BaCaAu2 [P4/mmm] / HSE06 (remark: doubtful) / mean Fermi velocity ⟨v<sub>F</sub>⟩ 5.794 10⁵ m/s
LaZnSbN [R3m] / HSE06 / lowest q = 0 optical phonon frequency ν<sub>opt</sub> (minus sign if imaginary) 76.85 cm^-1
WZ InP, sheared by +4.5% between the [11-20] and [0001] axes / PET-OMAD-S (machine-learned potential) (remark: without LO-TO splitting) / ω<sub>max</sub>(Γ) 322 cm^-1 [experimental value: unstrained InP (zinc blende (B3), F-43m): highest zone-centre phonon = 306.9 cm⁻¹ (confocal micro-Raman)]
Ag<sub>2</sub>CdSnTe<sub>4</sub> [I-42m, no. 121] / HSE06 / E<sub>form</sub> -0.32 eV/atom
Ga<sub>3</sub>AlPBiAs<sub>2</sub> [Pm, no. 6] / PET-MAD-S 1.6 (machine-learned potential) / G<sub>H</sub> 37.64 GPa / VRH-averaged elastic modulus E 93.80 GPa / largest normal-mode wavenumber at the simulation cell's Brillouin-zone center 392.1 cm^-1 / formation energy referenced to the Pmm2 phases of Ga<sub>3</sub>AlPAs<sub>3</sub> and Ga<sub>3</sub>AlPBi<sub>3</sub> 32.84 meV per atom / ν<sub>H</sub> 0.246 / longitudinal wave velocity of the polycrystalline aggregate 4.560 km s⁻¹
V2O [P-3m1] / N12 / near-Fermi-level density of states (DOS, window half-width ≈ 0.2 eV) 0.726 states/eV per atom / mean Fermi velocity ⟨v<sub>F</sub>⟩ 2.431 10⁵ m/s
Ga<sub>4</sub>GeO<sub>4</sub> [I-4, no. 82] / r²SCAN / calculated min. direct gap 1.458 eV
cubic SrSi<sub>2</sub> / GGA-PBEsol / average volume per atom 22.8 Å³ per atom [experimental value: volume = 23.26 Å³/atom (diffraction)]
WMoIrAl [Pmmm] / r²SCAN / near-Fermi-level density of states (DOS, window half-width ≈ 0.2 eV) 0.450 states/eV per atom / polarization-averaged intraband plasma energy 4.734 eV / bulk resistivity × MFP, directional mean 12.26 10⁻¹⁶ Ω m²
Al<sub>7</sub>As<sub>2</sub>Sb<sub>5</sub> [R3m, no. 160], uniaxial strain ε = -1% along [11-20] / HSE06 / calculated E<sub>gap</sub> 1.09 eV
ordered Cs<sub>0.5</sub>Rb<sub>1.5</sub>PtH<sub>2</sub> [Amm2, no. 38] / HISS / calculated E<sub>gap</sub> 2.09 eV
PbPtS<sub>3</sub>Se [C2/m, no. 12] / HSE06 / calculated min. direct gap 0.618 eV
CaSnBr<sub>4</sub> [C2/m, no. 12] / rVV10 / lowest q = 0 optical phonon frequency ν<sub>opt</sub> (minus sign if imaginary) 32.44 cm^-1
cubic Laves phase NbCr<sub>2</sub>, uniaxial strain ε = +1.6% along [001] / HISS+SOC / near-Fermi-level density of states (DOS, window half-width ≈ 0.2 eV) 0.560 states/eV per atom / E<sub>strained</sub> − E<sub>unstrained</sub> 0.000 meV per atom / applied uniaxial stress (σ > 0 for tension) 0.320 GPa
TiTaSnSe<sub>6</sub> [P3m1, no. 156], in the unit cell of HfTaSnSe<sub>6</sub> / r²SCAN+D3(BJ) / lowest q = 0 optical phonon frequency ν<sub>opt</sub> (minus sign if imaginary) 16.93 cm^-1
LiCo<sub>2</sub>GaSe<sub>4</sub> [I-42m, no. 121] / ωB97X / magnetic moment 0.00 μ_B/atom
SrAg<sub>2</sub>PbCl<sub>6</sub> [R-3, no. 148], uniaxial ε_[1-100] = +1.5%, ε<sub>⊥</sub> = 0 / HSE06 / calculated min. direct gap 4.862 eV / E<sub>strained</sub> − E<sub>unstrained</sub> 0.773 meV per atom / applied uniaxial stress (σ > 0 for tension) 0.552 GPa
VRuCoSi3 [R3m], at 6 GPa / GGA-PBEsol / near-Fermi-level density of states (DOS, window half-width ≈ 0.2 eV) 0.703 states/eV per atom
α-Al<sub>4</sub>SiC<sub>4</sub>, uniaxial strain ε = +1% along [1-100] / AM05 / calculated E<sub>gap</sub> 0.93 eV [experimental value: unstrained Al4SiC4 (hexagonal, P63mc): band gap = 2.4 eV (single crystal, UV-Vis-NIR transmittance)]
CrZrCN [R3m, no. 160] / GGA-PBEsol (remark: not the ground state; without LO-TO splitting) / ω<sub>max</sub>(Γ) 633 cm^-1
Na<sub>2</sub>TlNbO<sub>4</sub> [I-42m, no. 121] / HSE06 / calculated E<sub>gap</sub> 4.56 eV
ScGaAl2N4 [P3m1] / LDA / electron effective mass m* 0.91 m_0
SnSi2Ge3 [I-4m2], -2% uniaxial strain along [001] / WC / E<sub>strained</sub> − E<sub>unstrained</sub> 2.619 meV per atom / applied uniaxial stress (σ > 0 for tension) -1.689 GPa
Ta<sub>4</sub>CuAg<sub>2</sub> [Cmmm, no. 65] / PET-OMat-S (machine-learned potential) / G<sub>H</sub> 65.81 GPa / VRH-averaged elastic modulus E 175.1 GPa / ν<sub>H</sub> 0.330 / longitudinal wave velocity of the polycrystalline aggregate 4.303 km s⁻¹ / transverse elastic wave velocity in the polycrystal 2.166 km s⁻¹ / θ<sub>D</sub> from elastic constants 281.4 K